Calculated properties

SevenNet-l3i5 (machine-learned potential) predicts that Li₂PtZn [P4/mmm] (remark: without LO-TO splitting) has a highest Γ-point phonon frequency of 482 cm^-1.
PET-OMat-S+D3(BJ) (machine-learned potential) gives CdCl2 [R-3m] (-1.5% biaxial strain in the (0001) plane) (remark: without LO-TO splitting) a highest Γ-point phonon frequency of 226 cm^-1.
WC gives wurtzite AlAs [P63mc] (remark: without LO-TO splitting) a highest Γ-point phonon frequency of 358 cm^-1. In the lab, AlAs (zinc blende, F-43m) shows a highest zone-centre phonon of 363 cm⁻¹ (Raman).
PET-OMat-S (machine-learned potential) gives ordered NaTa₀.₅Nb₀.₅O₃ [R3] (remark: without LO-TO splitting) a highest Γ-point phonon frequency of 762 cm^-1.
r2SCAN meta-GGA gives rutile SnO₂ [P4₂/mnm] ((110)-plane biaxial strain: +1.5%) (remark: without LO-TO splitting) a highest Γ-point phonon frequency of 741 cm^-1. When unstrained SnO2 (rutile, P42/mnm) is measured, the highest zone-centre phonon is 779.2 cm⁻¹ (powder, Raman).
DFT (PBEsol) predicts that hexagonal La2O3 [P-3m1] (+3% uniaxial strain along [11-20]) (remark: without LO-TO splitting) has a highest Γ-point phonon frequency of 440 cm^-1. In the lab, unstrained La2O3 (P-3m1) shows a highest zone-centre phonon of 408 cm⁻¹ (single crystal, Raman spectroscopy).
MACE-MPA-0 (machine-learned potential) gives Cs₄SnPb₃Br₁₂ [Im3̄m] (remark: without LO-TO splitting) a highest Γ-point phonon frequency of 172 cm^-1.
DFT (PBE) predicts that Pb₂ZrSnO₆ [P4mm] (remark: without LO-TO splitting) has a highest Γ-point phonon frequency of 690 cm^-1.
SevenNet-l3i5 (machine-learned potential) gives Mn2FeCo [Pmmm] (remark: doubtful: it relaxed to a cell whose proportions differ from the given one's by over 8%; without LO-TO splitting) a highest Γ-point phonon frequency of 320 cm^-1.
SevenNet-l3i5 (machine-learned potential) gives LiScF₄ [R3̄m] (remark: without LO-TO splitting) a highest Γ-point phonon frequency of 492 cm^-1.
DFT (PBEsol) predicts that ScGa₂Y₃N₆ [Cm] (constrained to the ScGa₂In₃N₆ lattice) (remark: without LO-TO splitting) has a highest Γ-point phonon frequency of 726 cm^-1.
SevenNet-0 (machine-learned potential) predicts that HfGeO4 [Cmmm] (remark: without LO-TO splitting) has a highest Γ-point phonon frequency of 767 cm^-1.
DFT (PBE) gives Ga₂CS [P3m1] ((0001)-plane biaxial strain: +2%) (remark: without LO-TO splitting) a highest Γ-point phonon frequency of 615 cm^-1.
rigid-ion Morse (force field) predicts that ordered Mg₀.₅Zn₀.₅O [R3m] (biaxially strained by -2.25% in the (101̄0) plane, cell otherwise fixed) (remark: without LO-TO splitting) has a highest Γ-point phonon frequency of 690 cm^-1.
DFT (PBE) predicts that RuNiAgAl [F4̄3m] (remark: without LO-TO splitting) has a highest Γ-point phonon frequency of 257 cm^-1.
MACE-MPA-0 (machine-learned potential) predicts that La₂CoNiS₆ [R3̄] (remark: without LO-TO splitting) has a highest Γ-point phonon frequency of 276 cm^-1.
vdW-DF2 predicts that HfPI [P3m1] (remark: without LO-TO splitting) has a highest Γ-point phonon frequency of 278 cm^-1.
r2SCAN meta-GGA gives TaWAs₂ [Pmm2] ((100)-plane biaxial strain: -1.2%) (remark: without LO-TO splitting) a highest Γ-point phonon frequency of 281 cm^-1.
r2SCAN meta-GGA predicts that GaAl₅P₃As₃ [P3m1] ((0001)-plane biaxial strain: +2%) (remark: without LO-TO splitting) has a highest Γ-point phonon frequency of 458 cm^-1.
PET-OMat-S (machine-learned potential) gives HfZrNbN₃ [P3̄m1] (remark: without LO-TO splitting) a highest Γ-point phonon frequency of 525 cm^-1.
DFT-LDA predicts that Al₃SbAs₂ [P3m1] (remark: without LO-TO splitting) has a highest Γ-point phonon frequency of 375 cm^-1.
DFT (PBEsol) gives Li₂WO₄ [Fd3̄m] ((001)-plane biaxial strain: +2.4%) (remark: without LO-TO splitting) a highest Γ-point phonon frequency of 920 cm^-1.
r2SCAN meta-GGA predicts that GeO₂ [P6₄22] (constrained to the TiO₂ lattice) (remark: without LO-TO splitting) has a highest Γ-point phonon frequency of 851 cm^-1. As measured, unstrained GeO2 (rutile, P42/mnm) has a highest zone-centre phonon of 870 cm⁻¹ (single crystal, nonpolarized backscattering Raman).
PET-OMat-S (machine-learned potential) predicts that ordered ZnSn₀.₅Ge₀.₅N₂ [Pc] (remark: without LO-TO splitting) has a highest Γ-point phonon frequency of 683 cm^-1.